BeAl6O10 (No. 14) by LDA => computed energy gap 5.7 eV
MgTe2O5 (No. 60) by PBE+D3 (remark: of the electrons alone, at long wavelengths) => RI 2.15, birefringence 0.176
CsPbI2Br (No. 62) by HSE06 => cell length a 8.998 Å, unit cell dimension b 11.699 Å, unit-cell parameter c 8.784 Å
monteponite (CdO) by optB88-vdW (remark: the same as without the splitting, since it is a metal in optB88-vdW) => highest zone-centre mode frequency (LO/TO splitting included) 247 cm⁻¹ [measured: zone-centre LO phonon 527 cm⁻¹ (cubic)]
zinc-blende GaSb (F-43m) by HSE06 => computed min. direct gap 0.68 eV [measured: band gap 0.75 eV (zincblende, 300 K)]
α-CaF2 by BLYP => cell length a 5.550 Å [measured: a = 5.46 Å (host lattice for dilute Eu2+ doping)]
ZrW2O8 (No. 198) by r2SCAN => bulk modulus B0 100 GPa [measured: bulk modulus 72.5 GPa (cubic)]
K (No. 229) by rev-vdW-DF2 => bulk modulus B0 4 GPa [measured: bulk modulus 3.33 GPa (cubic, 298 K)]
rutile CrO2 by PBE0 => Debye temperature TD 835 K
rock salt LaSe (No. 225) by MS2 => mean atomic volume 28 Å^3/atom [measured: volume 27.65 Å³/atom (diffraction)]
monoclinic GaTe by vdW-DF2 (remark: without LO-TO splitting) => highest-frequency Γ mode without LO–TO splitting 241 cm⁻¹ [measured: highest zone-centre phonon 284 cm⁻¹ (Raman scattering)]
CrC6O6 (No. 62) by HSE06+D3 (remark: D3 may have made this false) => cell length a 11.561 Å, unit cell dimension b 10.923 Å, unit-cell parameter c 6.217 Å [measured: a = 11.474, b = 10.894, c = 6.189 Å (11 K, diffraction, on the paper's own axes)]
spinel CdCr2O4 by PBE (remark: the highest of several) => zone-centre longitudinal optic mode frequency 616 cm⁻¹
CdFe2O4 spinel ferrite, geometry: r2SCAN+U by LC-ωPBE => computed energy gap 8.8 eV [measured: band gap 2.3 eV]
yttrium gallium garnet (Y3Ga5O12) by LDA => bulk modulus B0 185 GPa [measured: bulk modulus 175 GPa (garnet, single crystal, from measured elastic constants, Brillouin scattering)]
siderite (FeCO3) (No. 167) by PBE+U => spin moment of iron 3.48 Bohr magnetons [measured: ordered moment 5 μB (calcite type, for Fe, neutron diffraction)]